{"compound": "Pb2CdSnTe4 (lead cadmium tin telluride)", "space_group": "R3m", "method": "r2SCAN", "E_form [eV atom⁻¹]": -0.42}
{"compound": "Sn2Ge3", "space_group": "R3m", "method": "PET-OMat-S (machine-learned potential)", "arithmetic mean of the Voigt and Reuss shear moduli [GPa]": 29.19, "polycrystalline Young's modulus (Hill) [GPa]": 72.32, "elastic stiffness c11 [GPa]": 90.22, "elastic stiffness c12 [GPa]": 27.95, "elastic stiffness c13 [GPa]": 20.15, "elastic stiffness c33 [GPa]": 98.24}
{"compound": "RhAu intermetallic", "space_group": "I41/amd", "method": "MACE-MPA-0 (machine-learned potential)", "E_form [eV atom⁻¹]": 0.19}
{"compound": "TiNi2Ga intermetallic", "space_group": "P4/mmm", "method": "r2SCAN", "atomic volume [Å^3/atom]": 12.7, "experimental value": "TiNi2Ga (Fm-3m): volume 12.71 Å³/atom (diffraction)"}
{"compound": "RuIrNi2Cu8 intermetallic", "space_group": "I4/mmm", "method": "r2SCAN", "atomic volume [Å^3/atom]": 11.8}
{"compound": "Sr4Cd5La intermetallic", "space_group": "P4/mmm", "method": "MACE-MPA-0 (machine-learned potential)", "min. optical phonon freq. at Γ (imag. as negative) [cm⁻¹]": 30.64}
{"compound": "FeCoIn intermetallic", "space_group": "P63/mmc", "method": "PBEsol", "magnetization M [μB per atom]": 1.17}
{"compound": "LaHfSbO6", "space_group": "P312", "system": "under biaxial strain of -1% in the (11-20) plane", "method": "MS1", "atomic volume [Å^3/atom]": 14.3}